Relaxed structures from a DFT study of Bi on C's site in Si2CN4 (Aea2)

They can include metastable forms and reference structures, such as a clean host or a free molecule. Learned potentials proposed many of the starting structures, and made any amorphous part.

A periodic cell (BiC23N96Si48, atomic moments summing to 0.6 μB), relaxed in r2SCAN with forces of up to 0.11 eV/Å left:
168
Lattice="0 -13.9259 0 0 0 -14.5487 10.9346 -6.963 -7.2743" pbc="T T T"
N 10.7 -8.342 -21.291
N 10.232 -16.948 -21.086
Si 7.666 -18.155 -19.388
Si 10.363 -16.708 -19.385
Si 8.74 -9.855 -19.417
N 8.335 -8.235 -19.189
C 8.182 -7.041 -19.166
N 7.998 -5.851 -19.076
N 10.605 -15.075 -19.031
N 10.248 -10.22 -18.655
N 8.873 -17.167 -18.65
N 7.51 -10.799 -18.649
Si 8.721 -16.774 -16.982
Si 7.682 -11.132 -16.973
Si 4.977 -9.763 -16.995
Si 10.411 -9.79 -16.999
Si 5.992 -4.144 -16.968
N 10.764 -8.152 -16.783
N 8.333 -15.15 -16.723
C 8.194 -13.953 -16.735
N 8.052 -12.756 -16.685
N 5.404 -8.153 -16.747
C 5.495 -6.952 -16.739
N 5.588 -5.753 -16.667
N 7.507 -17.73 -16.219
N 10.239 -17.115 -16.232
N 6.167 -10.753 -16.23
N 8.902 -10.153 -16.233
N 3.455 -10.062 -16.235
N 4.79 -3.145 -16.227
Si 10.398 -16.743 -14.562
Si 6.014 -11.083 -14.55
Si 8.754 -9.781 -14.56
Si 3.332 -9.68 -14.561
Si 2.251 -4.079 -14.561
Si 7.661 -18.075 -14.544
Si 4.947 -16.7 -14.55
Si 0.563 -10.943 -14.512
C 2.911 -6.85 -14.375
N 2.818 -5.651 -14.379
N 5.382 -15.092 -14.299
N 10.772 -15.114 -14.304
C 5.501 -13.893 -14.309
N 5.623 -12.696 -14.259
N 8.383 -8.156 -14.293
N 3.034 -8.044 -14.319
C 8.204 -6.964 -14.309
N 8.028 -5.772 -14.26
N 0.242 -12.526 -14.017
N 6.142 -17.7 -13.804
N 8.885 -17.102 -13.807
N 7.536 -10.747 -13.81
N 2.08 -10.556 -13.795
N 4.822 -10.09 -13.802
N 10.268 -10.137 -13.805
N 0.71 -3.923 -13.812
N 3.416 -3.058 -13.797
Si 8.728 -16.748 -12.132
Si 7.674 -11.114 -12.136
Si 2.204 -11.025 -12.146
Si 4.957 -9.755 -12.119
Si 10.409 -9.784 -12.128
Si 0.585 -4.168 -12.113
Si 5.99 -4.126 -12.129
Si 3.281 -2.726 -12.111
N 8.336 -15.13 -11.867
C 8.189 -13.934 -11.894
C 2.77 -13.839 -11.899
N 8.042 -12.739 -11.86
N 2.612 -12.647 -11.934
C 5.477 -6.941 -11.878
N 5.6 -5.743 -11.853
N 2.959 -15.028 -11.8
N 10.775 -8.15 -11.849
N 5.362 -8.14 -11.836
C 0.009 -6.957 -11.798
N 0.347 -5.802 -11.766
N 7.516 -17.722 -11.386
N 10.249 -17.091 -11.384
N 0.699 -10.662 -11.382
N 6.162 -10.746 -11.386
N 8.897 -10.157 -11.38
N 3.436 -10.087 -11.374
N 2.073 -3.713 -11.373
N 4.794 -3.142 -11.375
Si 7.657 -18.112 -9.72
Si 4.96 -16.737 -9.693
Si 10.384 -16.729 -9.707
Si 0.537 -11.092 -9.725
Si 5.971 -11.122 -9.718
Si 8.714 -9.861 -9.697
Si 3.268 -9.749 -9.698
Si 2.23 -4.104 -9.706
C 0.009 -13.923 -9.539
C 5.456 -13.931 -9.467
N 0.189 -12.73 -9.506
N 5.532 -12.728 -9.467
C 8.093 -7.044 -9.515
C 2.756 -6.927 -9.463
N 7.97 -5.845 -9.511
N 5.375 -15.131 -9.401
N 10.615 -15.078 -9.433
N 8.296 -8.232 -9.42
N 2.896 -8.124 -9.414
N 2.622 -5.729 -9.45
N 6.158 -17.743 -8.956
N 8.904 -17.205 -8.952
N 7.495 -10.826 -8.961
N 2.046 -10.727 -8.96
N 10.225 -10.219 -8.95
N 4.783 -10.127 -8.957
N 0.711 -3.765 -8.958
N 3.442 -3.144 -8.944
Bi 10.933 -20.876 -8.245
Si 8.691 -16.797 -7.287
Si 7.62 -11.202 -7.286
Si 2.195 -11.097 -7.287
Si 4.935 -9.801 -7.276
Si 6 -4.183 -7.278
Si 0.554 -4.136 -7.287
Si 3.293 -2.802 -7.269
Si 10.381 -9.924 -7.238
N 8.114 -15.229 -7.103
C 8.038 -14.029 -7.095
C 0.009 -6.958 -7.057
N 2.931 -15.104 -6.983
C 2.748 -13.913 -7.033
N 7.933 -12.832 -7.033
N 2.564 -12.722 -7.017
N 5.336 -8.189 -6.982
C 5.452 -6.991 -7.032
N 0.18 -5.764 -7.025
N 5.567 -5.792 -7.021
N 7.531 -17.825 -6.526
N 6.127 -10.796 -6.53
N 0.682 -10.742 -6.529
N 8.865 -10.314 -6.519
N 3.411 -10.13 -6.537
N 2.066 -3.773 -6.533
N 4.807 -3.185 -6.53
Si 4.963 -16.756 -4.857
Si 0.54 -11.091 -4.852
Si 3.277 -9.764 -4.864
Si 2.222 -4.129 -4.858
Si 5.99 -11.131 -4.848
N 5.363 -15.142 -4.577
C 0.005 -13.918 -4.618
C 5.474 -13.943 -4.602
N 0.171 -12.723 -4.567
N 5.576 -12.743 -4.559
N 2.91 -8.139 -4.587
C 2.76 -6.943 -4.619
N 2.61 -5.748 -4.589
N 6.151 -17.749 -4.102
N 2.054 -10.718 -4.106
N 4.788 -10.135 -4.113
N 0.703 -3.78 -4.109
N 3.436 -3.154 -4.112
Si 2.229 -11.016 -2.423
Si 0.562 -4.141 -2.433
Si 3.294 -2.766 -2.446
N 2.997 -15.03 -2.234
C 2.853 -13.833 -2.239
C 0.004 -6.953 -2.186
N 0.327 -5.792 -2.157
N 2.628 -12.649 -2.146
N 0.723 -10.647 -1.674
N 2.045 -3.669 -1.677

A periodic cell (BiC11N48Si24, charge +1, atomic moments summing to 1.3 μB), relaxed in r2SCAN with forces of up to 0.52 eV/Å left:
84
Lattice="10.9346 0 0 5.4673 -6.963 -7.2743 5.4673 6.963 -7.2743" pbc="T T T"
C 16.403 -0.012 -14.316
N 13.416 1.184 -11.984
C 13.633 0.003 -11.919
C 19.11 -0.035 -11.86
N 13.851 -1.177 -11.799
N 19.253 -1.233 -11.824
N 18.949 1.159 -11.83
Si 13.131 -4.153 -9.704
Si 7.639 -4.127 -9.671
Si 10.416 -2.839 -9.705
Si 15.837 -2.761 -9.707
Si 11.444 2.788 -9.713
Si 16.933 2.838 -9.706
Si 8.75 4.132 -9.698
Si 14.145 4.082 -9.721
C 10.916 -0.029 -9.486
N 11.065 1.166 -9.496
N 10.763 -1.222 -9.411
N 16.115 -1.133 -9.418
C 16.36 0.045 -9.438
N 16.598 1.224 -9.388
N 11.626 -3.814 -8.95
N 15.671 3.774 -8.968
N 17.083 -3.673 -8.935
N 8.914 -3.247 -8.948
N 14.359 -3.223 -8.937
N 12.96 3.12 -8.945
N 7.483 3.267 -8.936
N 10.242 3.758 -8.939
Si 11.466 -4.167 -7.271
Si 8.779 -2.776 -7.293
Si 14.138 -2.791 -7.279
Si 7.676 2.848 -7.271
Si 13.124 2.798 -7.262
Si 10.406 4.137 -7.268
Si 15.865 4.063 -7.271
N 16.387 5.68 -7.345
Si 5.998 -3.912 -7.225
N 13.582 -1.216 -7.089
N 8.44 -1.143 -7.115
C 8.277 0.05 -7.114
C 13.562 -0.012 -7.056
N 8.125 1.242 -7.063
N 11.032 -5.773 -6.999
N 13.523 1.189 -6.96
N 10.837 5.751 -7.036
N 5.51 -5.507 -6.783
N 12.999 -3.851 -6.53
N 7.524 -3.657 -6.515
N 10.272 -3.165 -6.529
N 15.682 -2.972 -6.519
N 6.144 3.105 -6.513
N 11.614 3.161 -6.514
N 8.876 3.838 -6.521
N 14.345 3.775 -6.515
Si 7.638 -4.136 -4.87
Si 10.398 -2.84 -4.851
Si 13.133 -4.182 -4.847
Si 4.906 -2.772 -4.811
Si 6.01 2.803 -4.832
Si 11.455 2.808 -4.843
Si 14.194 4.118 -4.834
Si 8.737 4.171 -4.841
C 10.888 -0.01 -4.633
N 11.034 1.187 -4.581
N 5.236 -1.165 -4.456
N 10.725 -1.202 -4.539
C 5.45 0.016 -4.505
N 5.662 1.2 -4.461
N 6.14 -3.75 -4.101
N 11.621 -3.791 -4.105
N 3.399 -3.192 -4.093
N 8.889 -3.231 -4.106
N 12.988 3.111 -4.086
N 7.529 3.178 -4.099
N 4.79 3.785 -4.109
N 10.258 3.802 -4.097
N 8.194 -1.247 -2.264
C 8.031 -0.056 -2.258
N 3.031 -1.139 -2.203
C 2.708 0.007 -2.148
N 8.04 1.155 -2.134
N 2.227 1.133 -1.996
Bi 10.724 0.348 -1.352

A periodic cell (BiC11N48Si24, charge +1, atomic moments summing to 1.3 μB), relaxed in r2SCAN with forces of up to 0.20 eV/Å left:
84
Lattice="10.9346 0 0 5.4673 -6.963 -7.2743 5.4673 6.963 -7.2743" pbc="T T T"
Bi 20.242 0.155 -14.362
C 16.446 -0.048 -14.302
N 13.873 -1.193 -11.853
N 19.423 -1.17 -11.898
C 13.663 -0.008 -11.916
N 13.458 1.177 -11.91
C 19.136 -0.001 -11.741
N 18.932 1.185 -11.688
Si 7.695 -4.14 -9.683
Si 13.168 -4.147 -9.727
Si 10.454 -2.848 -9.694
Si 15.883 -2.816 -9.707
Si 11.457 2.788 -9.715
Si 16.942 2.811 -9.71
Si 14.18 4.067 -9.74
Si 8.74 4.154 -9.687
C 10.985 -0.04 -9.481
C 16.388 0.004 -9.46
N 11.076 1.162 -9.48
N 10.893 -1.242 -9.427
N 16.21 -1.187 -9.431
N 16.569 1.194 -9.429
N 11.656 -3.858 -8.951
N 8.928 -3.168 -8.958
N 12.974 3.136 -8.951
N 7.508 3.193 -8.951
N 15.684 3.741 -8.97
N 10.251 3.754 -8.95
N 17.116 -3.75 -8.946
N 14.378 -3.214 -8.938
N 16.384 5.735 -7.372
Si 11.496 -4.194 -7.267
Si 6.021 -4.024 -7.263
Si 8.791 -2.801 -7.284
Si 14.185 -2.808 -7.274
Si 7.688 2.818 -7.281
Si 13.145 2.785 -7.272
Si 10.425 4.103 -7.278
Si 15.89 4.086 -7.297
N 11.131 -5.814 -6.974
N 8.453 -1.178 -7.005
N 13.664 -1.229 -7.02
C 8.256 0.01 -7.047
C 13.636 -0.022 -7.039
N 8.061 1.198 -7.026
N 13.597 1.182 -6.996
N 10.871 5.716 -7.017
N 5.416 -5.53 -6.729
N 13.044 -3.887 -6.519
N 7.547 -3.741 -6.545
N 10.3 -3.194 -6.536
N 15.727 -3.044 -6.525
N 6.165 3.148 -6.525
N 11.63 3.12 -6.522
N 8.904 3.787 -6.533
N 14.356 3.788 -6.529
Si 7.657 -4.159 -4.883
Si 10.406 -2.828 -4.859
Si 8.761 4.153 -4.861
Si 13.141 -4.138 -4.812
Si 4.941 -2.786 -4.822
Si 6.031 2.811 -4.849
Si 11.486 2.796 -4.837
Si 14.232 4.108 -4.84
N 10.731 -1.2 -4.571
C 5.487 0.011 -4.56
C 10.944 -0.014 -4.586
N 5.291 -1.175 -4.511
N 5.692 1.197 -4.532
N 11.147 1.174 -4.529
N 6.162 -3.77 -4.106
N 11.626 -3.779 -4.104
N 3.428 -3.177 -4.093
N 8.894 -3.226 -4.128
N 7.539 3.192 -4.11
N 13 3.19 -4.088
N 4.812 3.773 -4.102
N 10.268 3.775 -4.104
C 8.18 -0.045 -2.395
N 8.285 -1.241 -2.271
N 8.159 1.164 -2.273
N 2.947 -1.179 -2.159
C 2.753 0.009 -2.166
N 2.573 1.201 -2.121

A periodic cell (BiC11N48Si24, charge +1, atomic moments summing to 1.4 μB), relaxed in r2SCAN with forces of up to 0.24 eV/Å left:
84
Lattice="10.9346 0 0 5.4673 -6.963 -7.2743 5.4673 6.963 -7.2743" pbc="T T T"
C 16.483 -0.068 -14.326
C 13.682 0.03 -11.963
N 13.469 1.212 -12.016
N 13.906 -1.151 -11.853
N 19.079 1.126 -11.864
N 19.173 -1.288 -11.728
C 19.086 -0.089 -11.744
Si 13.173 -4.14 -9.752
Si 7.695 -4.158 -9.676
Si 10.456 -2.843 -9.717
Si 15.878 -2.796 -9.724
Si 11.47 2.803 -9.739
Si 16.942 2.816 -9.688
Si 8.746 4.147 -9.697
Si 14.199 4.085 -9.739
N 10.901 -1.235 -9.462
C 10.996 -0.034 -9.53
N 11.093 1.169 -9.544
N 16.139 -1.161 -9.427
C 16.36 0.023 -9.429
N 16.575 1.206 -9.366
N 11.663 -3.853 -8.971
N 17.13 -3.694 -8.961
N 8.939 -3.174 -8.971
N 12.983 3.145 -8.962
N 7.521 3.19 -8.957
N 10.258 3.753 -8.961
N 15.712 3.799 -8.96
N 14.383 -3.219 -8.947
Si 11.511 -4.207 -7.29
Si 6.053 -3.933 -7.278
Si 8.842 -2.76 -7.304
Si 14.173 -2.804 -7.289
Si 7.687 2.841 -7.283
Si 13.113 2.76 -7.289
Si 10.429 4.095 -7.286
Si 15.835 4.102 -7.267
Bi 14.753 -6.507 -7.068
N 8.632 -1.109 -7.071
C 13.58 -0.049 -7.068
C 8.332 0.057 -7.061
N 11.171 -5.834 -7.013
N 13.586 -1.256 -7.031
N 8.044 1.225 -6.99
N 13.557 1.153 -7.049
N 10.91 5.697 -7.027
N 15.939 5.731 -6.78
N 5.54 -5.445 -6.688
N 13.06 -3.91 -6.533
N 7.56 -3.613 -6.545
N 10.324 -3.219 -6.539
N 15.722 -3.001 -6.539
N 11.604 3.081 -6.527
N 6.167 3.198 -6.548
N 14.315 3.734 -6.516
N 8.899 3.824 -6.545
Si 7.67 -4.111 -4.906
Si 10.448 -2.871 -4.858
Si 6.032 2.846 -4.874
Si 8.767 4.189 -4.871
Si 13.167 -4.185 -4.824
Si 4.935 -2.759 -4.83
Si 11.46 2.751 -4.838
Si 14.19 4.061 -4.825
N 10.846 -1.258 -4.557
C 10.938 -0.056 -4.586
C 5.468 0.04 -4.588
N 5.718 1.216 -4.595
N 5.223 -1.137 -4.508
N 11.02 1.147 -4.541
N 11.646 -3.861 -4.105
N 6.18 -3.717 -4.119
N 3.433 -3.199 -4.098
N 8.93 -3.231 -4.123
N 12.998 3.061 -4.098
N 7.535 3.233 -4.126
N 4.791 3.764 -4.112
N 10.274 3.787 -4.118
C 8.175 -0.038 -2.419
N 8.252 -1.234 -2.319
N 8.173 1.175 -2.305
N 2.934 -1.184 -2.173
C 2.733 0.002 -2.125
N 2.529 1.188 -2.012

A periodic cell (BiC11N48Si24, charge -1), relaxed in r2SCAN with forces of up to 0.24 eV/Å left:
84
Lattice="10.9346 0 0 5.4673 -6.963 -7.2743 5.4673 6.963 -7.2743" pbc="T T T"
Bi 12.02 -0.204 -14.319
C 16.38 0.03 -14.331
N 19.214 -1.286 -11.962
C 19.103 -0.089 -11.923
C 13.736 0.061 -11.783
N 18.937 1.101 -11.787
N 13.538 1.25 -11.816
N 13.896 -1.137 -11.732
Si 13.161 -4.162 -9.703
Si 7.691 -4.079 -9.695
Si 10.441 -2.81 -9.732
Si 15.883 -2.805 -9.686
Si 16.96 2.812 -9.693
Si 11.445 2.852 -9.739
Si 14.207 4.118 -9.685
Si 8.742 4.163 -9.743
C 10.917 0.028 -9.567
N 10.995 1.232 -9.553
N 10.836 -1.175 -9.53
N 16.106 -1.151 -9.433
C 16.432 0.007 -9.436
N 16.75 1.168 -9.377
N 11.654 -3.765 -8.951
N 8.934 -3.132 -8.954
N 12.957 3.15 -8.967
N 10.242 3.824 -8.955
N 17.147 -3.677 -8.935
N 14.387 -3.229 -8.942
N 7.519 3.263 -8.943
N 15.695 3.69 -8.948
Si 11.491 -4.134 -7.277
Si 14.202 -2.862 -7.27
Si 8.788 -2.763 -7.276
Si 13.052 2.713 -7.302
Si 7.708 2.85 -7.28
Si 10.397 4.177 -7.274
Si 5.984 -4.063 -7.239
N 13.172 1.044 -7.166
Si 15.824 4.025 -7.237
C 13.395 -0.134 -7.127
C 8.36 0.075 -7.09
N 8.314 1.28 -7.091
N 10.987 -5.731 -7.035
N 13.552 -1.324 -7.041
N 8.428 -1.127 -7.033
N 10.815 5.792 -7.02
N 5.361 -5.535 -6.883
N 15.853 5.597 -6.795
N 15.76 -2.919 -6.554
N 13.031 -3.908 -6.531
N 7.561 -3.696 -6.529
N 10.31 -3.12 -6.524
N 6.176 3.026 -6.544
N 11.577 3.176 -6.522
N 14.345 3.454 -6.505
N 8.864 3.897 -6.516
Si 13.161 -4.243 -4.85
Si 7.684 -4.079 -4.868
Si 4.925 -2.768 -4.86
Si 6.038 2.795 -4.854
Si 14.22 4.068 -4.915
Si 10.444 -2.814 -4.833
Si 11.467 2.829 -4.837
Si 8.754 4.196 -4.822
C 10.95 0.006 -4.575
N 11.058 1.207 -4.556
N 10.84 -1.195 -4.529
C 5.47 0.004 -4.486
N 5.739 1.176 -4.492
N 5.195 -1.165 -4.395
N 11.644 -3.822 -4.105
N 6.176 -3.708 -4.122
N 3.437 -3.247 -4.119
N 8.917 -3.153 -4.1
N 7.539 3.213 -4.099
N 12.986 3.159 -4.1
N 4.791 3.737 -4.114
N 10.267 3.815 -4.094
N 2.92 -1.145 -2.345
C 2.802 0.056 -2.324
N 8.337 -1.225 -2.163
C 8.187 -0.03 -2.197
N 2.641 1.245 -2.188
N 8.006 1.162 -2.207

A periodic cell (BiC11N48Si24, charge -3), relaxed in r2SCAN with forces of up to 0.25 eV/Å left:
84
Lattice="10.9346 0 0 5.4673 -6.963 -7.2743 5.4673 6.963 -7.2743" pbc="T T T"
C 16.378 -0.077 -14.313
C 19.102 -0.051 -11.898
N 18.996 1.151 -11.862
N 19.191 -1.251 -11.845
C 13.699 -0.071 -11.571
N 14.065 -1.244 -11.537
N 13.403 1.092 -11.484
Si 14.074 3.958 -9.802
Si 13.063 -4.266 -9.741
Si 7.691 -4.207 -9.662
Si 10.376 -2.856 -9.746
Si 15.826 -2.936 -9.684
Si 11.337 2.776 -9.733
Si 16.855 2.755 -9.69
Si 8.64 4.263 -9.7
N 10.969 -1.268 -9.601
C 10.927 -0.059 -9.564
N 10.896 1.143 -9.473
N 16.172 -1.291 -9.393
C 16.392 -0.103 -9.442
N 16.634 1.08 -9.428
N 11.553 -3.884 -8.975
N 14.294 -3.325 -8.971
N 8.849 -3.058 -8.978
N 12.851 3.072 -8.959
N 7.416 3.229 -8.961
N 15.563 3.638 -8.995
N 17.068 -3.842 -8.929
N 10.139 3.728 -8.936
Si 11.387 -4.214 -7.293
Si 14.117 -2.931 -7.307
Si 8.787 -2.551 -7.315
N 9.017 -0.844 -7.306
Si 13.05 2.732 -7.291
Si 7.567 2.913 -7.282
Si 10.348 4.078 -7.273
Si 15.718 4.285 -7.344
Si 6.153 -3.882 -7.208
C 8.458 0.216 -7.155
N 15.86 5.915 -7.231
N 13.638 -1.308 -7.13
C 13.539 -0.106 -7.11
N 10.984 -5.836 -6.988
N 13.432 1.094 -7.044
N 7.929 1.285 -6.961
N 10.855 5.68 -7.008
Bi 6.923 6.593 -6.998
N 10.21 -3.215 -6.553
N 6.058 3.269 -6.565
N 12.911 -3.897 -6.538
N 15.612 -3.206 -6.543
N 11.522 3.044 -6.521
N 14.239 3.708 -6.543
N 8.821 3.843 -6.493
N 6.627 -5.268 -6.375
N 7.424 -2.989 -6.448
Si 7.436 -4.326 -5.064
Si 4.828 -2.827 -4.862
Si 5.923 2.827 -4.92
Si 14.115 4.086 -4.877
Si 13.082 -4.2 -4.843
Si 10.283 -2.972 -4.849
Si 11.435 2.684 -4.831
Si 8.71 4.124 -4.787
N 5.172 -1.18 -4.697
C 5.367 0.005 -4.708
N 5.579 1.193 -4.696
C 10.882 -0.151 -4.581
N 11.122 1.033 -4.598
N 10.629 -1.329 -4.522
N 8.79 -3.425 -4.172
N 11.543 -3.911 -4.115
N 6.045 -3.76 -4.094
N 3.312 -3.176 -4.107
N 12.914 3.135 -4.089
N 7.435 3.156 -4.124
N 10.198 3.61 -4.073
N 4.702 3.743 -4.132
N 8.174 -1.349 -2.389
N 3.006 -1.087 -2.265
C 8.074 -0.152 -2.338
N 7.943 1.054 -2.27
N 2.778 1.217 -2.249
C 2.466 0.024 -1.837

A periodic cell (BiC11N48Si24, charge -3), relaxed in r2SCAN with forces of up to 0.29 eV/Å left:
84
Lattice="10.9346 0 0 5.4673 -6.963 -7.2743 5.4673 6.963 -7.2743" pbc="T T T"
C 16.392 0.049 -14.361
Bi 10.72 0.056 -12.847
C 19.382 0.033 -12.011
C 13.821 0.067 -11.864
N 13.954 -1.131 -11.839
N 13.713 1.27 -11.812
N 19.05 -1.201 -11.741
N 18.691 1.105 -11.693
Si 7.749 -4.053 -9.799
Si 11.467 2.835 -9.752
Si 8.763 4.191 -9.754
Si 13.204 -4.137 -9.712
Si 10.46 -2.8 -9.744
Si 15.955 -2.778 -9.703
Si 16.975 2.86 -9.713
Si 14.217 4.135 -9.676
C 10.893 0.039 -9.511
N 10.924 1.246 -9.548
N 10.852 -1.163 -9.419
N 16.159 -1.121 -9.409
C 16.395 0.06 -9.433
N 16.573 1.252 -9.357
N 11.699 -3.734 -8.958
N 17.208 -3.684 -8.986
N 8.973 -3.151 -8.961
N 14.439 -3.21 -8.961
N 12.996 3.093 -8.994
N 7.563 3.227 -8.969
N 10.291 3.856 -8.989
N 15.743 3.803 -8.942
N 16.46 -5.83 -7.359
N 12.862 0.863 -7.355
Si 6.023 -4.291 -7.347
Si 11.508 -4.112 -7.286
Si 14.274 -2.914 -7.267
Si 8.773 -2.808 -7.296
Si 13.051 2.562 -7.331
Si 7.746 2.848 -7.303
Si 10.452 4.188 -7.304
C 13.379 -0.212 -7.172
Si 15.735 3.867 -7.203
N 10.978 -5.71 -7.103
C 8.314 0.033 -7.096
N 8.269 1.241 -7.094
N 8.367 -1.171 -7.036
N 10.833 5.811 -7.04
N 13.851 -1.299 -6.948
N 7.576 -3.785 -6.555
N 15.807 -3.152 -6.561
N 11.628 3.192 -6.563
N 13.035 -3.876 -6.534
N 10.313 -3.103 -6.532
N 14.4 3.029 -6.493
N 6.241 3.101 -6.548
N 8.929 3.861 -6.546
N 15.319 5.248 -6.402
Si 14.358 4.334 -5.118
Si 7.742 -4.1 -4.886
Si 4.974 -2.821 -4.901
Si 6.073 2.828 -4.854
Si 11.578 2.914 -4.853
Si 8.811 4.193 -4.857
Si 13.163 -4.269 -4.825
Si 10.447 -2.742 -4.847
N 5.331 -1.192 -4.569
N 10.765 -1.101 -4.611
C 5.56 -0.007 -4.599
C 10.95 0.094 -4.624
N 5.804 1.172 -4.56
N 11.118 1.284 -4.59
N 13.088 3.227 -4.178
N 6.209 -3.776 -4.143
N 11.663 -3.686 -4.097
N 3.472 -3.205 -4.135
N 8.922 -3.102 -4.104
N 7.604 3.207 -4.115
N 4.86 3.773 -4.111
N 10.323 3.858 -4.116
C 2.794 0.063 -2.278
N 2.701 1.261 -2.268
N 2.904 -1.146 -2.247
C 8.172 -0.02 -2.19
N 8.007 1.174 -2.212
N 8.28 -1.221 -2.145

A periodic cell (BiC11N48Si24, charge -2, atomic moments summing to 0.7 μB), relaxed in r2SCAN with forces of up to 0.14 eV/Å left:
84
Lattice="10.9346 0 0 5.4673 -6.963 -7.2743 5.4673 6.963 -7.2743" pbc="T T T"
C 16.404 0.042 -14.347
N 13.8 -1.125 -11.864
C 13.707 0.078 -11.909
N 13.641 1.279 -11.856
C 19.059 0.022 -11.616
N 19.309 -1.154 -11.526
N 18.691 1.193 -11.537
Si 13.181 -4.164 -9.754
Si 7.761 -4.006 -9.806
Si 11.454 2.813 -9.767
Si 8.769 4.227 -9.754
Si 10.487 -2.811 -9.75
Si 15.936 -2.781 -9.696
Si 16.936 2.908 -9.693
Si 14.161 4.104 -9.692
C 10.924 0.015 -9.598
N 10.892 1.222 -9.64
N 10.949 -1.188 -9.501
N 16.14 -1.11 -9.397
C 16.36 0.079 -9.422
N 16.553 1.273 -9.379
N 17.203 -3.696 -8.989
N 14.434 -3.286 -8.964
N 8.983 -3.103 -8.968
N 12.983 3.036 -8.987
N 7.529 3.3 -8.981
N 10.28 3.835 -8.993
N 11.701 -3.767 -8.949
N 15.697 3.854 -8.934
Si 6.161 -4.265 -7.312
Si 11.495 -4.118 -7.274
Si 14.267 -2.955 -7.279
Si 8.824 -2.713 -7.309
N 12.835 0.822 -7.315
Si 13.042 2.523 -7.318
Si 7.729 2.923 -7.317
Si 10.453 4.184 -7.314
C 13.364 -0.254 -7.172
Si 15.695 3.876 -7.201
N 8.494 -1.07 -7.077
C 8.368 0.127 -7.132
N 8.261 1.327 -7.134
Bi 15.1 -6.618 -6.954
N 6.131 -5.881 -7.008
N 10.971 -5.714 -7.041
N 13.857 -1.341 -6.986
N 10.901 5.8 -7.048
N 15.784 -3.273 -6.576
N 6.219 3.149 -6.566
N 11.619 3.182 -6.564
N 8.922 3.916 -6.558
N 13.034 -3.919 -6.51
N 7.611 -3.629 -6.544
N 10.343 -3.062 -6.534
N 14.398 2.999 -6.47
N 15.299 5.25 -6.328
Si 14.401 4.29 -5.075
Si 7.726 -4.083 -4.905
Si 4.971 -2.846 -4.928
Si 6.073 2.809 -4.884
Si 11.55 2.951 -4.856
Si 8.775 4.235 -4.87
Si 13.127 -4.177 -4.795
Si 10.425 -2.7 -4.846
N 5.297 -1.201 -4.718
C 5.549 -0.022 -4.707
N 10.727 -1.056 -4.581
C 10.946 0.134 -4.581
N 5.815 1.151 -4.643
N 11.151 1.32 -4.52
N 13.051 3.365 -4.178
N 6.211 -3.738 -4.14
N 11.635 -3.649 -4.084
N 3.465 -3.198 -4.136
N 8.924 -3.122 -4.106
N 7.587 3.219 -4.138
N 4.848 3.708 -4.101
N 10.299 3.909 -4.123
N 7.937 1.125 -2.39
N 2.723 1.306 -2.378
N 2.986 -1.093 -2.272
C 8.052 -0.073 -2.321
C 2.839 0.111 -2.336
N 8.095 -1.279 -2.223

A periodic cell (BiC11N48Si24, atomic moments summing to 0.7 μB), relaxed in r2SCAN with forces of up to 0.19 eV/Å left:
84
Lattice="10.9346 0 0 5.4673 -6.963 -7.2743 5.4673 6.963 -7.2743" pbc="T T T"
C 16.468 -0.048 -14.314
Bi 20.465 0.111 -14.315
C 13.693 0.029 -11.914
N 13.452 1.207 -11.942
N 19.256 -1.247 -11.763
N 13.959 -1.143 -11.81
C 19.086 -0.051 -11.723
N 18.965 1.151 -11.712
Si 7.7 -4.154 -9.668
Si 13.165 -4.153 -9.739
Si 10.456 -2.841 -9.707
Si 15.884 -2.829 -9.698
Si 11.472 2.812 -9.719
Si 16.948 2.799 -9.685
Si 8.745 4.143 -9.686
Si 14.21 4.074 -9.718
C 10.986 -0.026 -9.518
N 11.091 1.175 -9.534
N 10.88 -1.227 -9.448
N 16.179 -1.2 -9.399
C 16.41 -0.017 -9.437
N 16.645 1.163 -9.412
N 11.661 -3.838 -8.95
N 8.936 -3.169 -8.957
N 15.698 3.717 -8.951
N 17.125 -3.746 -8.936
N 14.383 -3.24 -8.936
N 12.981 3.143 -8.945
N 7.519 3.196 -8.941
N 10.255 3.752 -8.94
Si 11.513 -4.193 -7.269
Si 8.825 -2.776 -7.286
Si 14.181 -2.814 -7.277
Si 7.695 2.834 -7.268
Si 13.152 2.79 -7.266
Si 10.431 4.108 -7.269
Si 15.922 4.134 -7.271
Si 6.035 -3.988 -7.241
N 13.605 -1.242 -7.07
C 13.596 -0.034 -7.067
C 8.358 0.05 -7.059
N 11.124 -5.811 -6.992
N 8.547 -1.139 -7.032
N 8.192 1.241 -7.025
N 13.567 1.169 -7.007
N 5.536 5.69 -7.031
N 10.907 5.715 -7.026
N 5.533 -5.453 -6.576
N 13.048 -3.886 -6.51
N 7.562 -3.656 -6.536
N 10.319 -3.199 -6.528
N 15.729 -2.988 -6.532
N 6.156 3.062 -6.539
N 11.626 3.111 -6.514
N 8.9 3.835 -6.526
N 14.357 3.776 -6.52
Si 7.659 -4.121 -4.887
Si 6.037 2.819 -4.856
Si 8.772 4.193 -4.852
Si 13.155 -4.181 -4.812
Si 10.43 -2.855 -4.845
Si 4.928 -2.764 -4.825
Si 11.483 2.775 -4.83
Si 14.215 4.091 -4.835
N 10.794 -1.232 -4.561
C 10.948 -0.037 -4.581
N 5.206 -1.14 -4.494
C 5.471 0.033 -4.52
N 5.739 1.205 -4.467
N 11.095 1.159 -4.533
N 11.638 -3.822 -4.093
N 6.179 -3.703 -4.096
N 3.43 -3.2 -4.088
N 8.915 -3.226 -4.114
N 13.009 3.114 -4.085
N 7.535 3.246 -4.112
N 4.804 3.766 -4.105
N 10.277 3.772 -4.098
C 8.176 -0.048 -2.393
N 8.104 1.158 -2.356
N 8.309 -1.242 -2.261
N 2.955 -1.184 -2.172
C 2.757 0.002 -2.139
N 2.575 1.193 -2.056
